First-principles data

* ZrSe2, nanosheet, in-plane uniaxial ε = +1.5%, ⊥ shortest lattice translation: PET-MAD-S 1.6+D3(BJ) (machine-learned potential) (remark: without LO-TO splitting) maximum zone-center phonon frequency (no LO-TO splitting) 254 1/cm
* Ti2CO2 (I-4m2), +1% uniaxial strain along [100]: PET-MAD-S 1.6 (machine-learned potential) lowest q = 0 optical phonon frequency ν_opt (minus sign if imaginary) 167.9 1/cm
* WMo3S8 (P-6m2, No. 187): PBE+D3(BJ) hole conductivity effective mass (directional harmonic mean) 0.710 mₑ
* γ-P3N5 (Imm2, No. 44): PBEsol+D3(BJ) mean atomic volume 9 A^3/atom [expt.: volume 9.25 Å³/atom (diffraction)]
* Mo2Rh3 (P-3m1, No. 164), external pressure of 20 GPa: DFT (LDA) DOS within ~0.2 eV of E_F 1.219 states/eV per atom
* MnP-type FeAs (Pnma), +1.2% biaxial strain in the (010) plane: WC maximum local spin moment 1.341 Bohr magnetons [expt.: unstrained FeAs (MnP type, Pnma): ordered moment 0.5 μB (for Fe, double-helical magnetic order)]
* TiSiN2O (P21), +4.5% biaxial strain in the (001) plane: DFT-r2SCAN unit-cell edge length a 5.838 Å, b-axis length 5.246 Å, c-axis lattice parameter 5.467 Å, crystal density 2.717 g/cm3, avg. NN distance r_NN 1.728 Å, minimum first-shell distance around Si 1.647 Å
* MnFePt6 (P4/mmm, No. 123): vdW-DF DOS within ~0.2 eV of E_F 0.803 states/eV per atom, spin polarization near the Fermi level 0.54 %, maximum local spin moment 3.728 Bohr magnetons